Calculated properties

Measurements on Sr2MgSi2O7 (P-421m) find a volume of 13.81 Å³/atom (293 K, diffraction).
Task: estimate the r²SCAN+D3 result for Sr-åkermanite (Sr2MgSi2O7) (space group P-421m).
Answer: mean atomic volume 14 Å³/atom

In experiments on CoO (Fm-3m), the volume is 9.65 Å³/atom (diffraction).
Q: What does PBE0 give for rock-salt cobalt monoxide (space group Fm3̄m)?
A: The mean atomic volume is 10 Å³/atom.

Q: What does rVV10 give for rutile nickel(II) fluoride (remark: in its own antiferromagnetic order)?
A: The magnetic moment per atom is 0.0 Bohr magnetons per atom.

In the lab, FeSO4·H2O (C2/c) shows a bulk modulus of 45.2 GPa (high-pressure XRD).
Task: estimate the r²SCAN+rVV10, Reuss's bound, as under hydrostatic pressure result for szomolnokite (FeSO₄·H₂O).
Answer: incompressibility 52 GPa

In the lab, LuNi (Pnma) shows a formation enthalpy of -95 kJ/mol (give or take 0.023, by high-temperature direct synthesis calorimetry).
Task: estimate the PBE result for LuNi (space group Pnma).
Answer: formation energy from the elements -0.5 eV per atom

Measurements on CaMg(CO3)2 (R-3) find a bulk modulus of 94.9 GPa (dolomite, isotropic polycrystal average).
Q: What does MS2 give for dolomite calcium magnesium carbonate (space group R3̄)?
A: The incompressibility is 97 GPa.

Task: estimate the BEEF-vdW result for Fe₃Y (space group R3̄m).
Answer: formation energy from the elements -0.1 eV per atom

Task: estimate the HSE06+D3 result for gahnite (zinc aluminate).
Answer: theoretical direct gap Eg^dir 6.17 eV